Calculated properties

| Formula | Symmetry | System | Method | Result | expt. |
|---|---|---|---|---|---|
| Y₁₃Li₃O₁₀N₆ | #123 | compare: mixture | RPBE | GGA-RPBE atomic volume 14.01 Å^3/atom; RPBE formation energy -2.297 eV per atom | - |
| cubic perovskite MoPbO₃ | #221 | compare: mixture | RPBE | GGA-RPBE atomic volume 13.39 Å^3/atom; RPBE formation energy -1.352 eV per atom; largest atomic magnetic moment calculated with the RPBE functional 0.68 μB | - |
| HfO₂ | #60 | compare: structure | RPBE | GGA-RPBE atomic volume 12.85 Å^3/atom; RPBE formation energy -3.271 eV per atom | HfO2 (P21/c): volume 11.53 Å³/atom (diffraction); HfO2 (phase not stated): formation enthalpy -1145 kJ/mol (298 K) |
| Pd₂Mn | #71 | compare: structure | RPBE | GGA-RPBE atomic volume 15.50 Å^3/atom; RPBE formation energy -0.293 eV per atom; largest atomic magnetic moment calculated with the RPBE functional 3.93 μB | - |
| ordered In₀.₂Ga₀.₈N | #82 | compare: mixture | RPBE | GGA-RPBE atomic volume 12.82 Å^3/atom; RPBE formation energy -0.166 eV per atom | - |
| Ag₃Pt | #221 | compare: mixture | RPBE | GGA-RPBE atomic volume 17.71 Å^3/atom; RPBE formation energy 0.013 eV per atom | - |
| Al₂Ta₃ | #65 | compare: mixture | RPBE | GGA-RPBE atomic volume 17.45 Å^3/atom; RPBE formation energy -0.230 eV per atom | - |
| In₅Pd₄Ni | #123 | compare: mixture | RPBE | GGA-RPBE atomic volume 18.12 Å^3/atom; RPBE formation energy -0.381 eV per atom | - |